Computed values

In the lab, unstrained AlN (P63mc) shows a volume of 10.43 Å³/atom (diffraction). We ran PBE+D4 on zinc-blende AlN (-0.75% axial strain in the [111] direction) and found that its volume is 10.4 Å3/atom.
When KMoIn2F6 [Fm-3m] is calculated with MACE-MPA-0 (machine-learned potential), the volume is 19.9 Å3/atom.
In the lab, unstrained Al (Fm-3m) shows a volume of 16.41 Å³/atom (diffraction). We ran revPBE on dhcp Al [P63/mmc] (+2% (0001) biaxial strain) and found that its volume is 16.9 Å3/atom.
We ran SevenNet-l3i5 (machine-learned potential) on HfWO5 [Pmm2] (under 8 GPa) (remark: doubtful) and found that its volume is 13.9 Å3/atom.
We ran GFN1-xTB (tight binding) on cubic AlP and found that its volume is 21.5 Å3/atom.
We ran PET-OMat-S (machine-learned potential) on Zn6S4SeTe [P3m1] and found that its volume is 22.2 Å3/atom.
We ran SevenNet-l3i5 (machine-learned potential) on Pb2SeSO6 [Pm] and found that its volume is 16.2 Å3/atom.
We ran PBEsol on Pd2LiBi [Fm-3m] and found that its volume is 16.7 Å3/atom.
When Ag5Ge2 [R-3m] (+1% (10-10) biaxial strain) is calculated with PBEsol, the volume is 17.9 Å3/atom.
We ran PBE on Zr5Te2Se2 [C2/m] (-1% (100) biaxial strain) and found that its volume is 23.5 Å3/atom.
When unstrained CuInSe2 (I-42d) is measured, the volume is 24.24 Å³/atom (diffraction). When CuInSe2 [R3m] (-2.25% (10-10) biaxial strain) is calculated with PBE, the volume is 24.8 Å3/atom.
We ran PW91 on ordered PbS0.5Se0.5 [R-3m] (+0.5% (0001) biaxial strain) and found that its volume is 28.5 Å3/atom.
When B4Sb3P [P-43m] is calculated with r²SCAN, the volume is 16.3 Å3/atom.
We ran GFN1-xTB (tight binding) on CuPt-ordered GaP0.5As0.5 [R3m] (-1% (0001) biaxial strain) and found that its volume is 22.8 Å3/atom.
Experimentally, BaTe (Fm-3m) has a volume of 42.62 Å³/atom (diffraction). We ran MACE-MPA-0 (machine-learned potential) on rock-salt BaTe [Fm-3m] and found that its volume is 44.4 Å3/atom.
When Mg3Y2As4 [P-43m] is calculated with LDA, the volume is 27.9 Å3/atom.